DFT results

Task: estimate the r2SCAN result for CdMgK2Br6 (space group Pmn21).
Answer: atomic volume 30 A^3/atom

Q: What does r2SCAN give for TlWF6 (space group R-3m)?
A: The atomic volume is 17 A^3/atom.

Task: estimate the PBE result for Rh3VNb4 (space group P-4m2).
Answer: atomic volume 16 A^3/atom

Q: What does r²SCAN+U give for CrAl2BO6 (space group P1)?
A: The atomic volume is 9 A^3/atom.

Q: What does r2SCAN give for V2Cd3O8 (space group C2/m)?
A: The atomic volume is 13 A^3/atom.

In the lab, AuRbBr3 (C2/m) shows a volume of 33.93 Å³/atom (diffraction).
Q: What does r²SCAN+rVV10 give for AuRbBr3 (space group C2/m)?
A: The atomic volume is 33 A^3/atom.

Task: estimate the PBEsol result for HgBaTl2F6 (space group R3).
Answer: atomic volume 21 A^3/atom

As measured, Li2S (Fm-3m) has a volume of 15.62 Å³/atom (diffraction).
Q: What does r2SCAN give for anticotunnite Li2S?
A: The atomic volume is 14 A^3/atom.

Experimentally, Be4TeO7 (F-43m) has a volume of 9.06 Å³/atom (diffraction).
Q: What does PBE give for Be4TeO7 (space group F-43m)?
A: The atomic volume is 9 A^3/atom.

Q: What does r²SCAN+U give for MnAgRbF6 (space group F-43m)?
A: The atomic volume is 16 A^3/atom.

Task: estimate the r²SCAN+rVV10 result for AsIO6 (space group R3).
Answer: atomic volume 13 A^3/atom

Q: What does r²SCAN+rVV10 give for Au3Lu3Sb4 (space group I-43d)?
A: The atomic volume is 23 A^3/atom.

Task: estimate the r2SCAN result for Eu2RhH5 (space group I4mm).
Answer: atomic volume 13 A^3/atom

Q: What does r2SCAN give for Mg16NbAl12 (space group I-43m)?
A: The atomic volume is 19 A^3/atom.

Task: estimate the r2SCAN result for CuEuAs (space group I41md).
Answer: atomic volume 21 A^3/atom

Task: estimate the PBE result for BeLiBr3 (space group Cmc21).
Answer: atomic volume 27 A^3/atom